Computed values

[PET-MAD-S 1.6 (machine-learned potential)] Sn2Si3GeN8 (Pm): volume = 12.5 Å³/atom
[LDA] CaC2 (Cmcm), (001)-oriented surface, 9.5 Å slab: work function = 2.47 eV
[RPBE] PbB2GeO6 (R-3), Si(B), substitution level 1/8: calculated widest gap near the Fermi level = 2.301 eV, calculated gap between filled and empty levels = 0.000 eV
[HSE06@PBE] GaS (P-6m2), two-dimensional crystal, number of layers: 2: calculated band gap = 2.85 eV; vs expt.: GaS (2H hexagonal, P63/mmc): band gap 2.7 eV (few layers, 5 layers, spectroscopic imaging ellipsometry)
[LDA] Cs2SnBr5Cl (I4mm): mean electron effective mass = 0.27 m_e
[r2SCAN] MnCo (P-6m2), (11-20)-oriented surface, 4.9 Å slab (remark: doubtful): work function = 4.54 eV
[PBE+D3(BJ)] HfSn4S7Se3 (P1), As(Se) (site 1 of 3), substitution level 1/6: substitution energy = 1.53 eV
[PET-OMat-S (machine-learned potential)] Ni6PGa2 (P-62m): shear modulus (Hill average) = 57.06 GPa, Young's modulus (Hill average) = 153.7 GPa, elastic constant C11 = 252.9 GPa, elastic constant C12 = 125.8 GPa, elastic constant C13 = 151.1 GPa, elastic constant C33 = 171.0 GPa
[SevenNet-0 (machine-learned potential)] MnFePdNi (P4mm): volume = 13.0 Å³/atom
[PBE] HgS (P63mc), (10-10) surface, 7.4 Å film: ionization energy = 5.58 eV; vs expt.: HgS (phase not stated): ionisation energy 5.9 eV (photoelectric threshold)
[SevenNet-0 (machine-learned potential)] MoNi (P4/mmm), (101)-oriented surface, 10.7 Å slab: surface energy = 2.23 J/m2
[r²SCAN+rVV10] CoPtGe2 (Pmn21), (100)-oriented surface, 7.2 Å slab (remark: doubtful: it includes the strain energy of another functional's geometry): surface energy = 1.90 J/m2
[WC] AgCuSn (I4/mmm): density of states within about 0.4 eV of the Fermi level = 0.334 states/eV per atom
[PBE] MgZnO2 (P3m1), N substituting for O (next to 3 Mg and 1 Zn), under +0.8% of biaxial strain in the (0001) plane, 8.33% N: net spin moment of the cell = 0.997 μB
[r²SCAN+rVV10] CrB4 (Immm), (110)-oriented surface, 7.2 Å slab (remark: doubtful): density of states within about 0.2 eV of the Fermi level = 0.366 states/eV per atom
[PET-OMat-S+D3(BJ) (machine-learned potential)] Si2GeO6 (C2), B(Si), substitution level 1/8: substitution energy = 3.55 eV